Calculated properties

| crystal | symmetry | method | theoretical E_g [eV] | observed |
|---|---|---|---|---|
| MgCd4O5 | I-4 | DFT-HSE06 | 1.63 | - |
| NiPd5 | P4/mmm | DFT-HSE06 | 0.00 | - |
| Pb₃Pt₂PdCe₂Ca | Amm2, no. 38 | DFT-HSE06 | 0.00 | - |
| CsYZnSe₃ (cesium yttrium zinc selenide) | Cmcm, no. 63 | DFT-HSE06 | 3.05 | band gap 2.29 eV ((001) face, optical) |
| Pd₃PtSi₂ (palladium platinum silicide) | Pmc2₁, no. 26 | DFT-r2SCAN | 0.00 | - |
| Ni₂Ru₃Rh₆ intermetallic | P-1, no. 2 | DFT-HSE06 | 0.00 | - |
| CsTlGa₂Br₈ (cesium thallium gallium bromide) | R-3, no. 148 | DFT-HSE06 | 4.38 | - |
| CsUSe3 | Pm-3m | DFT-HSE06 | 1.02 | - |